Computed values

compound, space group, system, method, remark, volume [Å³/atom], observed
Al1 As3 Ga4 P2, #160, biaxially strained by -1% in the (0001) plane, PET-OMAD-S (machine-learned potential), -, 21.4, -
BaMnO2, R-3m, -, GGA-PBE, -, 15.9, -
CoFe, Pmm2, -1% biaxial strain in the (001) plane, GGA-PBEsol, -, 10.7, unstrained CoFe (Pm-3m): volume = 11.66 Å³/atom (diffraction)
HfZr3O8, C2/m, -, SevenNet-l3i5 (machine-learned potential), -, 13.2, -
TiMo, Cmmm, -, rVV10, -, 16.2, -
Al3 As1 P1 Sb1, #44, -, rev-vdW-DF2, -, 24.6, -
Bi2 Ge2 Te5, #8, -, GGA-PBE, -, 33.7, -
Br1 Cu1 Mg1 P1, #123, -, PBE+D3, -, 18.8, -
ordered Si3.5Ge0.5C3, #8, at a pressure of 4 GPa, GGA-PBEsol, -, 11.6, -
RuNi, P3m1, -, GGA-PBE, -, 12.5, -
Bi2 Pd1, #157, -, GGA-PBEsol, -, 25.1, Bi2 Pd1 (I4/mmm): volume = 24.46 Å³/atom (diffraction)
S2 W1, #194, biaxially strained by -1% in the (0001) plane, PET-OMat-S+D3(BJ) (machine-learned potential), -, 17.4, unstrained S2 W1 (P63/mmc): volume = 17.68 Å³/atom (diffraction)
In1 N5 Sc2 Y2, #160, biaxially strained by -4.5% in the (11-20) plane, PET-OMat-S (machine-learned potential), -, 12.3, -
In3 P1 Sb2, #119, biaxially strained by +1.5% in the (001) plane, WC, -, 31.7, -
tetragonal BaTiO3, #99, -, SevenNet-l3i5 (machine-learned potential), -, 13.5, volume = 12.85 Å³/atom (diffraction)
Br2 Cl1 Cs1 Pb1, #123, biaxially strained by +1% in the (110) plane, LDA, -, 37.3, -
Nb1 Si8 Ti3, #8, -, PET-MAD-S 1.6 (machine-learned potential), -, 14.3, -
Ga1 N3 Sc2, #164, -, SevenNet-0 (machine-learned potential), -, 10.8, -
Al1 Te2 Tl1, #140, -, GGA-PBEsol, -, 29.8, -
Mo1 Pt1, #123, -, LDA, -, 14.7, -
Cu5 In3 O4, #5, -, GGA-PBEsol, -, 16.1, -
InGa4Sb5, I-4m2, -, GGA-PBEsol, -, 29.8, -
rutile (TiO2), -, biaxially strained by +0.5% in the (001) plane, LDA, -, 10.1, unstrained TiO2 (P42/mnm): volume = 10.38 Å³/atom (diffraction)
GeHfO4, P21/m, -, SevenNet-l3i5 (machine-learned potential), doubtful, 18.1, GeHfO4 (I41/a): volume = 10.34 Å³/atom (diffraction)
WSeS, Cm, -2% biaxial strain in the (001) plane, PBE+D3(BJ), -, 18.2, -
C1 Si1, #156, -, r²SCAN, -, 10.3, "C1 Si1 (51-layer polytype, R3m): volume = 10.34 Å³/atom (diffraction)"
B4 Co1 Cr1 Ni2, #6, biaxially strained by +1.5% in the (001) plane, MACE-MPA-0 (machine-learned potential), -, 8.1, -
hexagonal CdTe, #186, -, GGA-PBEsol, -, 33.9, CdTe (F-43m): volume = 34.01 Å³/atom (diffraction)
zinc-blende InAs, #216, +1.5% axial strain in the [111] direction, GGA-PBEsol, -, 28.5, unstrained InAs (F-43m): volume = 27.79 Å³/atom (diffraction)
Pb1 Sn1, #221, -, GGA-PBEsol, -, 27.8, -
C5 Si5 Sn1 Ta1, #143, -, PET-OMat-S (machine-learned potential), -, 12.4, -
As3 Ga2 In2 P1, #160, -, LDA, -, 24.1, -